DFT results

Formula & Symmetry & Case & lab value & Method & Remark & Result \\
\hline
rhombohedral SnP3 & R-3m & - & - & DFT (PBEsol) & - & N(E) within ~0.2 eV of EF 0.233 states/eV per atom \\
orthorhombic Re2AlB2 & Cmmm & - & - & DFT (PBEsol) & - & N(E) within ~0.2 eV of EF 0.311 states/eV per atom \\
trigonal Cu2Al3 & P-3m1 & - & - & DFT (PBEsol) & - & N(E) within ~0.2 eV of EF 0.252 states/eV per atom \\
orthorhombic HfTi2VSi4 & Pmm2 & - & - & LAK & - & N(E) within ~0.2 eV of EF 0.441 states/eV per atom \\
tetragonal WCu & P4/mmm & - & - & LAK & - & N(E) within ~0.2 eV of EF 0.806 states/eV per atom; Fermi velocity averaged over the Fermi surface 4.694 10⁵ m/s \\
monoclinic Fe2PtNi & P2/m & biaxially strained by +1.5% in the (001) plane, cell otherwise fixed & - & RPBE & - & N(E) within ~0.2 eV of EF 0.969 states/eV per atom; Fermi velocity averaged over the Fermi surface 2.997 10⁵ m/s; electron spin polarization in an energy window around EF -65.09 %; largest on-site spin moment 2.910 μ_B \\
PtCd2 & Fm-3m & - & - & DFT (PBE) & - & N(E) within ~0.2 eV of EF 0.305 states/eV per atom; Fermi velocity averaged over the Fermi surface 10.92 10⁵ m/s; G_Hill 16.04 GPa; E_VRH 45.33 GPa; single-crystal elastic constant C11 108.5 GPa; single-crystal elastic constant C12 76.44 GPa \\
GeSb2S4 & - & two-dimensional crystal, cell parameters taken from GeSb2Se4 & - & DFT-LDA & doubtful & N(E) within ~0.2 eV of EF 0.147 states/eV per atom \\
tetragonal CuAlSn & I4mm & cell parameters taken from CuInSn & - & AM05 & - & N(E) within ~0.2 eV of EF 0.419 states/eV per atom; Fermi velocity averaged over the Fermi surface 10.55 10⁵ m/s \\
orthorhombic Fe3Co2Pd & Cmmm & - & - & DFT (PBEsol) & - & N(E) within ~0.2 eV of EF 1.018 states/eV per atom; electron spin polarization in an energy window around EF -73.51 %; largest on-site spin moment 2.897 μ_B \\
PtSSe & C2/m & -1% uniaxial strain along [001] & - & optB88-vdW & doubtful & N(E) within ~0.2 eV of EF 0.119 states/eV per atom \\
MoVP2I2 & P-6m2 & at 1 GPa & - & rev-vdW-DF2 & - & N(E) within ~0.2 eV of EF 0.924 states/eV per atom; electron spin polarization in an energy window around EF 53.45 %; largest on-site spin moment 1.456 μ_B \\
NbMoN2 & P-3m1 & - & - & LDA (VWN) & - & N(E) within ~0.2 eV of EF 0.385 states/eV per atom \\
cubic In2O & Pn-3m & - & - & DFT-LDA & - & N(E) within ~0.2 eV of EF 0.525 states/eV per atom \\
cubic Ag2CoAl & Fm-3m & - & - & DFT (PBEsol) & doubtful & N(E) within ~0.2 eV of EF 1.176 states/eV per atom; Fermi velocity averaged over the Fermi surface 2.646 10⁵ m/s; electron spin polarization in an energy window around EF -69.06 % \\
tetragonal In3O4Br & P4/mmm & under 8 GPa pressure & - & PBE+D3(BJ) & doubtful & N(E) within ~0.2 eV of EF 0.204 states/eV per atom \\
hexagonal Ni2In & P6_3/mmc & - & - & DFT-LDA & doubtful & N(E) within ~0.2 eV of EF 0.602 states/eV per atom \\
orthorhombic MnFeCoNi5 & Pmmm & - & - & DFT (PBEsol) & - & N(E) within ~0.2 eV of EF 0.808 states/eV per atom; electron spin polarization in an energy window around EF -16.11 %; largest on-site spin moment 3.051 μ_B \\
ε-NbN & - & input structure in space group P63/mmc & - & r2SCAN meta-GGA & - & N(E) within ~0.2 eV of EF 0.551 states/eV per atom \\
NaAsTe2 & P4/mbm & - & - & optB88-vdW & - & N(E) within ~0.2 eV of EF 0.766 states/eV per atom \\
cubic KSn2 & Fd-3m & cell parameters taken from KBi2 & - & r2SCAN meta-GGA & doubtful & N(E) within ~0.2 eV of EF 0.986 states/eV per atom \\
monoclinic HgZnGaP2 & P2/m & - & - & DFT (PBEsol) & - & N(E) within ~0.2 eV of EF 0.352 states/eV per atom \\
AgAsO2 & P4mm & at 1.5 GPa & - & DFT-LDA & doubtful & N(E) within ~0.2 eV of EF 0.110 states/eV per atom \\
CoNiGe2 & Pmn21 & +6.75% shear strain between [001] and [010] & - & r2SCAN meta-GGA & - & N(E) within ~0.2 eV of EF 0.335 states/eV per atom; elastic strain energy 24.37 meV/atom; tangential stress 8.753 GPa \\
AlMoCo6 & P-6m2 & +1.6% biaxial strain in the (11-20) plane & - & DFT (PBE) & - & N(E) within ~0.2 eV of EF 1.143 states/eV per atom; electron spin polarization in an energy window around EF -63.70 %; largest on-site spin moment 1.087 μ_B; elastic strain energy 6.327 meV/atom; average in-plane stress (σxx + σyy)/2 (tensile > 0) 5.670 GPa \\
Nb2WMoS6Se2 & - & sheet & - & DFT-LDA & - & N(E) within ~0.2 eV of EF 0.515 states/eV per atom \\
orthorhombic IrMoO5 & Amm2 & -2.4% biaxial strain parallel to (001) & - & r2SCAN meta-GGA & - & N(E) within ~0.2 eV of EF 0.229 states/eV per atom; elastic strain energy 29.64 meV/atom; average in-plane stress (σxx + σyy)/2 (tensile > 0) -15.58 GPa \\
trigonal Ga3NPAs & P3m1 & - & - & revTPSS & - & N(E) within ~0.2 eV of EF 0.083 states/eV per atom \\
trigonal WHfS3Te & P3m1 & under 2 GPa pressure & - & AM05 & - & N(E) within ~0.2 eV of EF 0.384 states/eV per atom \\
tetragonal FeCo2CSn & P4/mmm & [001], [110] shear strain component = +2.25% & - & DFT (PBE) & - & N(E) within ~0.2 eV of EF 0.686 states/eV per atom; electron spin polarization in an energy window around EF 4.69 %; largest on-site spin moment 1.297 μ_B; elastic strain energy 1.342 meV/atom; tangential stress 1.566 GPa \\
rhombohedral BiFeO3 & R3m & - & BiFeO3 (rhombohedrally distorted perovskite, R3c): ordered moment 4.11 μB (single crystal, for Fe) & r2SCAN meta-GGA & - & N(E) within ~0.2 eV of EF 0.343 states/eV per atom; electron spin polarization in an energy window around EF -40.18 %; largest on-site spin moment 3.885 μ_B \\
Mg2ScPO2 & I4/mmm & at 16 GPa & - & r2SCAN+rVV10 & - & N(E) within ~0.2 eV of EF 0.015 states/eV per atom \\